Simulation summary

crystal & space group & system & theory & remark & result & experiment \\
\hline
Si4TaTi3 & Pmmm, no. 47 & - & r2SCAN meta-GGA & - & volume per atom 15 Å³/atom & - \\
zinc-blende ClCu & - & +1% uniaxial deformation along [001] & RPBE & - & E_strain 0.093 meV/atom; uniaxial stress σ (positive in tension) 0.165 GPa & - \\
ordered Ge0.625Si0.375 & Cm, no. 8 & +4.5% uniaxial deformation along [100] & GFN1-xTB (tight binding) & - & volume per atom 24 Å³/atom & - \\
ordered Cd0.5Hg0.5Br2 & - & 2D slab, uniaxial strain of +1.6% in the sheet plane, transverse to the shortest primitive vector & GGA-PBE & - & ionization energy 7.1 eV & - \\
CaH2O2 & - & 2D slab & PBEsol+U & without LO-TO splitting & highest-frequency Γ mode without LO–TO splitting 3799 cm-1 & - \\
Mg2ZnO3 & P-3m1 & +1.6% uniaxial strain along [1-100] & MACE-MPA-0 (machine-learned potential) & - & volume per atom 10 Å³/atom & - \\
MnNbPb2Si2 & C2/m, no. 12 & - & GGA-PBEsol & - & magnetic moment per atom 0.5 Bohr magnetons per atom & - \\
MnNiP & P-62m & - & GGA-PBEsol & - & density of states within about 0.2 eV of the Fermi energy 0.612 states/eV per atom; near-EF spin polarization -64.49 %; max. atomic spin moment ms 2.263 Bohr magnetons & - \\
NbS2Se2W & P3m1, no. 156 & - & PBE+D3(BJ) & - & density of states within about 0.2 eV of the Fermi energy 0.465 states/eV per atom & - \\
ordered Ta1.5Nb1.5Ga & Pmm2, no. 25 & uniaxial [100] strain of -3%, laterally clamped & GGA-PBEsol & - & density of states within about 0.2 eV of the Fermi energy 1.196 states/eV per atom; E_strain 17.42 meV/atom; uniaxial stress σ (positive in tension) -11.47 GPa & - \\
fcc Au & - & - & DFT-LDA & - & single-crystal elastic constant C44 38.17 GPa; Poisson's ratio (Hill) 0.438; longitudinal wave speed cL in a polycrystal 3.420 km/s; S-wave velocity of the polycrystalline material 1.132 km/s; elastic Debye temperature θD 150.6 K & C44 = 42 GPa (fcc, 298 K), Poisson's ratio = 0.41 (293 K), longitudinal speed of sound = 3.24 km/s (approximate), transverse speed of sound = 1.2 km/s (polycrystal, 295 K), Debye temperature = 165 K (low-temperature value) \\
ordered W0.5Mo0.5N & P6_3/mmc, no. 194 & under biaxial strain of -0.75% in the (0001) plane & GGA-PBE & - & lowest zone-center optical phonon frequency (negative if imaginary) 76.69 cm-1 & - \\